Simulation summary

According to HSE06 hybrid DFT, ordered Cd0.75Zn0.25Se [Amm2] ([010], [100] shear strain component = +3.6%) has a calculated Eg^dir of 1.525 eV, a strain energy per atom of 1.235 meV/atom and a shear stress component of 0.401 GPa.
At the GW (G₀W₀@r2SCAN) level, ordered Hf0.25Zr0.5Ti0.25O2 [I-42m] shows a calculated Eg^dir of 5.652 eV.
At the revM11 level, BaSr2Tl3Sn3H3 [R3] (remark: doubtful) shows a calculated Eg^dir of 3.465 eV.
At the N12 level, GaGe2P [I-42d] shows a calculated Eg^dir of 0.518 eV.
At the WC level, KLaO2 [P63/mmc] shows a calculated Eg^dir of 3.847 eV.
According to GGA-PBEsol, BeSnSb2 [I-42d] (remark: doubtful: the gap is so narrow that the bands may be crossed or inverted) has a calculated Eg^dir of 0.298 eV.
At the B3PW91 level, ordered Cs0.75Na0.25Au [Pm-3m] shows a calculated Eg^dir of 1.974 eV.
At the HSE06 hybrid DFT level, Si2Ge3C [Imm2] (remark: doubtful) shows a calculated Eg^dir of 0.640 eV.
According to HSE06 hybrid DFT, In2B3As4Sb [Cm] has a calculated Eg^dir of 0.821 eV.
According to GGA-PBEsol, 4H-zinc sulfide (biaxially strained by +1.2% in the (0001) plane) has a calculated Eg^dir of 2.035 eV. Measurements on unstrained ZnS (4H, P63mc) find a band gap of 3.85 eV.
According to HSE06 hybrid DFT, NaLi2Sb [R3m] has a calculated Eg^dir of 1.097 eV.
According to PBE0+SOC, CdSnGeZnO4 [Pm] has a calculated Eg^dir of 2.811 eV.
At the GW (G₀W₀@HSE06) level, CsK2Br3 [Immm] shows a calculated Eg^dir of 7.181 eV.
According to SCAN0, YSH [P63/mmc] (biaxially strained by +2% in the (11-20) plane) has a calculated Eg^dir of 3.876 eV, a strain energy per atom of 7.011 meV/atom and an average in-plane normal stress (+ tensile, − compressive) of 4.114 GPa.
According to PBE0+SOC, calcium titanate [R-3] (same cell size and shape as CaZrO3) has a calculated Eg^dir of 5.871 eV. Experiment gives unstrained CaTiO3 (orthorhombic perovskite, Pnma) a smallest direct gap of 3.5 eV (Gamma-Gamma, approximate).
According to GW (G₀W₀@HSE06), ScAlF6 [Fm-3m] has a calculated Eg^dir of 12.30 eV.
According to mBJ, Ruddlesden-Popper Ba2ZrO4 [I4/mmm] (-3% biaxial strain in the (001) plane) has a calculated Eg^dir of 4.423 eV.
According to r2SCAN meta-GGA, barium metaniobate [P4/mmm] has a calculated Eg^dir of 2.361 eV. In the lab, BaNb2O6 (C2221) shows a band gap of 3.77 eV (powder, diffuse reflectance).
At the SCAN+rVV10 level, potassium metaborate [I-42d] shows a calculated Eg^dir of 7.333 eV.
At the HSE06 hybrid DFT level, double perovskite NaLa2TaO6 ([010], [100] shear strain component = +0.75%) shows a calculated Eg^dir of 5.905 eV, a strain energy per atom of 0.134 meV/atom and a shear stress component of 0.412 GPa.
At the DD-r2SCANH level, BeMgZn2S4 [P-42m] (-1.5% equibiaxial strain in (100), other strain components zero) shows a calculated Eg^dir of 4.980 eV.
According to r2SCAN+rVV10, Au2ZnSiTe4 [I-4] (same cell size and shape as Ag2ZnSiTe4) (remark: doubtful: the gap is so narrow that the bands may be crossed or inverted) has a calculated Eg^dir of 0.086 eV.
At the PBE0 level, Ag2ScGaSSe3 [P1] shows a calculated Eg^dir of 3.290 eV.
According to HSE06 hybrid DFT, tellurium [P3121] (under uniaxial strain of -0.5% in the [0001] direction) has a calculated Eg^dir of 1.138 eV. As measured, unstrained Te (P3121) has a band gap of 0.33 eV (0 K).
According to r2SCAN meta-GGA, AgPbTeF [P4/nmm] (at 6 GPa) has a calculated Eg^dir of 1.927 eV.
According to M05-2X, LiCdInSe3 [Cm] has a calculated Eg^dir of 4.337 eV.
According to vdW-DF3-opt1, ordered ZrS1.75Te0.25 [R3m] (same cell size and shape as Sn4S7Te) (remark: doubtful: the gap is so narrow that the bands may be crossed or inverted) has a calculated Eg^dir of 0.085 eV.
According to HSE06+D3(BJ), SnSe2 [Fd-3m] has a calculated Eg^dir of 1.168 eV. Measurements on SnSe2 (P-3m1) find a smallest direct gap of 1.62 eV (optical measurement).
According to evGW0@PBEsol, CaCd2ZnSe4 [R3m] (at 4 GPa) has a calculated Eg^dir of 1.905 eV.
According to r2SCAN meta-GGA, BaZnBO3F [P-6] (biaxially strained by +3% in the (11-20) plane) has a calculated Eg^dir of 4.539 eV.
According to DFT-LDA, Li2HfN2 [P-3m1] has a calculated Eg^dir of 2.632 eV.
At the PBE0+SOC level, Cd2GaBiO6 [R3] shows a calculated Eg^dir of 2.261 eV, a GH of 67.12 GPa, a modulus of elasticity (Hill average) of 176.6 GPa, an elastic stiffness coefficient c11 of 295.0 GPa, an elastic stiffness coefficient c12 of 146.7 GPa and an elastic stiffness coefficient c13 of 98.86 GPa.